Pt<sub>2</sub>SbY in P6<sub>3</sub>/mmc by PET-OMat-S (machine-learned potential) -> K<sub>0</sub> 118 GPa
Au<sub>4</sub>Mg<sub>3</sub>Ta in P4/mmm, same cell size and shape as Mg<sub>3</sub>HfAu<sub>4</sub> by r²SCAN -> K<sub>0</sub> 93 GPa
MoRu5Si4 in P4/mmm by r²SCAN -> K<sub>0</sub> 284 GPa
Mg<sub>5</sub>Se<sub>3</sub>Te<sub>3</sub>Zn in P3m1 by PET-MAD-S 1.6 (machine-learned potential) -> K<sub>0</sub> 43 GPa
FeRu6Sb in P4/mmm by PET-OMat-S (machine-learned potential) -> K<sub>0</sub> 208 GPa
BaIn<sub>2</sub> in Imma by HSE -> K<sub>0</sub> 34 GPa
paraelectric LiNbO3 in R-3c by GGA-PBEsol -> K<sub>0</sub> 152 GPa [expt.: LiNbO3 (trigonal, R3c): bulk modulus = 114.9 GPa (single crystal, 293 K, Hill average of single-crystal constants, adiabatic, resonance)]
AsLuO<sub>6</sub>Sr<sub>2</sub> in C2/m, same cell size and shape as Sr<sub>2</sub>LuSbO<sub>6</sub> by GGA-PBEsol -> K<sub>0</sub> 106 GPa
CdTe in R-3m by PET-OMAD-S+D3(BJ) (machine-learned potential) -> K<sub>0</sub> 41 GPa [expt.: CdTe (F-43m): bulk modulus = 43.7 GPa]
C<sub>2</sub>CaCoOs in I-4m2 by r²SCAN -> K<sub>0</sub> 131 GPa
P<sub>3</sub>W<sub>2</sub> in C2/m by PET-OMAD-S (machine-learned potential) -> K<sub>0</sub> 147 GPa
BiFO in R-3m by SevenNet-0 (machine-learned potential) -> K<sub>0</sub> 55 GPa
Ge<sub>2</sub>O<sub>8</sub>SiTi in Cmmm by rigid-ion Morse (force field) -> K<sub>0</sub> 270 GPa
Li<sub>3</sub>O<sub>4</sub>V in C2/m by GGA-PBEsol -> K<sub>0</sub> 111 GPa
CdCoSe<sub>2</sub> in P-4m2 by DFT-LDA (remark: not the ground state) -> K<sub>0</sub> 27 GPa
AgCuIn<sub>4</sub>Ni<sub>6</sub> in I4/mmm, same cell size and shape as Ni<sub>6</sub>CuAgAl<sub>4</sub> by r²SCAN -> K<sub>0</sub> 314 GPa
Ag<sub>3</sub>Ir<sub>6</sub>Ru in P3m1 by MACE-MPA-0 (machine-learned potential) -> K<sub>0</sub> 223 GPa
Ca4P2ClI in R-3m by PET-OMat-S+D3(BJ) (machine-learned potential) -> K<sub>0</sub> 39 GPa
Mn2AlIn in P4/mmm by SevenNet-0 (machine-learned potential) -> K<sub>0</sub> 64 GPa
L10 MnRh in P4/mmm by GGA-PBEsol -> K<sub>0</sub> 195 GPa
SrReF6 in R-3 by SevenNet-l3i5 (machine-learned potential) -> K<sub>0</sub> 14 GPa
CrO<sub>6</sub>RuTl in P312 by SevenNet-0 (machine-learned potential) -> K<sub>0</sub> 80 GPa
AgC<sub>2</sub>V<sub>5</sub> in Immm by PET-MAD-S 1.6 (machine-learned potential) -> K<sub>0</sub> 211 GPa
W5MoN6 in P3m1 by r²SCAN -> K<sub>0</sub> 312 GPa
KBrCl6 in C2/m by PET-MAD-S 1.6 (machine-learned potential) -> K<sub>0</sub> 10 GPa
Cu<sub>3</sub>Pt<sub>4</sub> in I4/mmm by PET-MAD-S 1.6 (machine-learned potential) -> K<sub>0</sub> 199 GPa
Se<sub>4</sub>SiZn<sub>2</sub> in Fd-3m by optPBE-vdW -> K<sub>0</sub> 62 GPa
Fe<sub>2</sub>Hf<sub>2</sub>In in P4/mbm by MACE-MPA-0 (machine-learned potential) -> K<sub>0</sub> 111 GPa
Fe4CoPdNi2 in I4/mmm by PET-OMat-S (machine-learned potential) -> K<sub>0</sub> 149 GPa
Cu<sub>3</sub>Pt<sub>2</sub>Rh<sub>2</sub> in C2/m by PET-OMat-S (machine-learned potential) -> K<sub>0</sub> 190 GPa
CoTa<sub>2</sub>Zn in P4/mmm by HSE -> K<sub>0</sub> 186 GPa
alpha-AgGaO<sub>2</sub> in R-3m by SevenNet-l3i5 (machine-learned potential) -> K<sub>0</sub> 136 GPa [expt.: bulk modulus = 172 GPa (delafossite, powder, high-pressure X-ray diffraction)]